r2SCAN+rVV10 gives Sb(BF4)F4 (No. 63) a net magnetic moment μ of 0.00 μ_B/atom. r²SCAN predicts that Cs15Au16 intermetallic (No. 25) has an occupied Au d-band center of -3.20 eV. r²SCAN gives calcium nickel nitride (Ca2NiN2) (No. 139) a bulk modulus of 93 GPa. r²SCAN gives Nb5Co3 intermetallic (No. 123) a net magnetic moment μ of 0.65 μ_B/atom. r²SCAN predicts that Mg2P3I (R-3m) has a net magnetic moment μ of 0.00 μ_B/atom. r²SCAN gives BaGa2MoS6 (C2/c) a calculated smallest direct band-gap energy E_g,dir of 0.28 eV. r²SCAN predicts that Ni2In-type MnPtGa (0001) has a surface formation energy of 1.25 J m-2. r2SCAN+rVV10 gives Cs3YBi2Se6 (C2/m) an atomic volume of 33.0 Å³ per atom. r²SCAN gives LiVCo2 intermetallic (No. 225) a ρ_calc of 6.62 g/cm³, an E_compound − E_competing phases of 156 meV per atom, an atomization energy per atom of 3.85 eV per atom and a D(E_F) of 0.38 per eV per atom. r²SCAN predicts that NaSbF6 (No. 206) has an atomic volume of 13.6 Å³ per atom. Measurements on NaSbF6 (Fm-3m) find a volume of 17.13 Å³/atom (diffraction). r²SCAN gives MgSiO3 (No. 4) an enthalpy of formation of -2.94 eV per atom. As measured, MgSiO3 (phase not stated) has a formation enthalpy of -369.89 kcal/mol (298.15 K). r2SCAN+U predicts that copper iron scandium oxide (CuFeSc2O6) (No. 10) has an atomic volume of 11.0 Å³ per atom. r²SCAN gives yttrium ruthenium vanadium oxide (YRuVO6) (No. 2) a net magnetic moment μ of 0.01 μ_B/atom. HSE gives orthorhombic BaSi2 (No. 62) a calculated smallest direct band-gap energy E_g,dir of 1.41 eV. In the lab, BaSi2 (Pnma) shows a smallest direct gap of 1.39 eV (film, 500 nm, 295 K, direct absorption edge from photocurrent spectrum). r²SCAN predicts that MnCo3 intermetallic (No. 123) has an enthalpy of formation of -0.12 eV per atom. r²SCAN predicts that MgHfZn2 intermetallic (No. 63) has a ρ_calc of 7.70 g/cm³, an E_compound − E_competing phases of 72 meV per atom, an atomization energy per atom of 2.90 eV per atom and a D(E_F) of 0.60 per eV per atom.